Experimentally, CdAl2S4 (I-4) has a band gap of 4.2 eV (tetragonal, approximate). defect chalcopyrite cadmium aluminum sulfide (I-4, tetragonal) was studied in an optimally tuned hybrid with spin-orbit coupling, where its computed band gap equals 4.92 eV. Within HSE06, CsHg2AuI6 (P1) is found to have a computed band gap of 2.59 eV. Pr4Lu2O9 (C2/m, monoclinic) was studied in r²SCAN (remark: 4f levels left out), where its computed band gap equals 3.87 eV. Within r²SCAN, NaVTcO5 (C2/c, monoclinic) is found to have a computed band gap of 0.40 eV. Ag2PdCl6 (P-31m, trigonal) was studied in HSE06, where its computed band gap equals 0.98 eV. Within PBE, terbium metaborate (P21, monoclinic) (remark: 4f levels left out) is found to have a computed band gap of 5.26 eV. Within r2SCAN+rVV10, potassium lead tribromide (Cmcm, orthorhombic) is found to have a computed band gap of 3.20 eV. Experiment gives CuScS2 (P3m1) a band gap of 2.05 eV (powder, diffuse reflection spectroscopy). CuScS2 (P3m1) was studied in r2SCAN+D3, where its computed band gap equals 1.06 eV. As measured, CaS (Fm-3m) has a band gap of 4.41 eV. Within HSE06, rock-salt CaS (Fm-3m) is found to have a computed band gap of 3.38 eV. Ce3BeSi5 (P-62m, hexagonal) was studied in PBE, where its computed band gap equals 0.00 eV. Measurements on SbO2 (phase not stated) find an optical gap of 2.95 eV (UV spectroscopy). Within DD-r2SCANH with spin-orbit coupling, clinocervantite (antimony dioxide) is found to have a computed band gap of 4.36 eV. PmCl2F (C2/c) was studied in HSE06 (remark: 4f levels left out), where its computed band gap equals 6.28 eV. ZrOTe (R-3m, rhombohedral) was studied in r2SCAN+rVV10, where its computed band gap equals 0.00 eV. Ba2LaSbO6 (C2/m, monoclinic) was studied in PBE, where its computed band gap equals 3.74 eV. Within HSE06, Mo2N2ICl5 (P-1, triclinic) is found to have a computed band gap of 1.72 eV. rhombohedral CsGeBr3 (R3m) was studied in an optimally tuned hybrid with spin-orbit coupling, where its computed band gap equals 2.14 eV. In the lab, CsInSe2 (phase not stated) shows a band gap of 2.81 eV. CsInSe2 (C2/c) was studied in r2SCANh, where its computed band gap equals 3.08 eV. KLiSi2O5 (P21, monoclinic) was studied in HSE06, where its computed band gap equals 6.63 eV. Within r²SCAN, LuPb3 (Pmmn, orthorhombic) is found to have a computed band gap of 0.00 eV. Ti2Co2SnSb (I-42d, tetragonal) was studied in PBE, where its computed band gap equals 0.00 eV. When CrB (orthorhombic, Bf type, Cmcm) is measured, the band gap is 0 eV (metallic, no gap). Within PBE, tetragonal chromium monoboride is found to have a computed band gap of 0.00 eV. Na5Ag2Cl7 (I4/mmm) was studied in r2SCAN+rVV10, where its computed band gap equals 2.43 eV. Within r2SCAN+U, MnFe2TcO6 (Pc) is found to have a computed band gap of 1.13 eV. LiCaAs (Pnma) was studied in HSE06, where its computed band gap equals 1.80 eV. Within r²SCAN, neodymium manganite (Pnma, orthorhombic) (remark: 4f levels left out) is found to have a computed band gap of 0.00 eV. KLiPtSe3 (C2/m, monoclinic) was studied in HSE06, where its computed band gap equals 1.14 eV. As measured, SrCdSiS4 (orthorhombic) has a band gap of 3.61 eV (single crystal). SrCdSiS4 (I-4, tetragonal) was studied in an optimally tuned hybrid with spin-orbit coupling, where its computed band gap equals 3.94 eV. Measurements on AlGe2 (phase not stated) find a band gap of 0 eV (a metal, no gap). Within r²SCAN, AlGe2 (P42/ncm, tetragonal) is found to have a computed band gap of 0.00 eV. Within HSE06, CsIO4 (I41/a) is found to have a computed band gap of 4.71 eV. RbBaNiO3 (P21/m) was studied in HSE06, where its computed band gap equals 3.24 eV. TiCrAs (P4/nmm, tetragonal) was studied in r²SCAN, where its computed band gap equals 0.00 eV. Within HSE06, PtSnI6 (R-3) is found to have a computed band gap of 0.59 eV.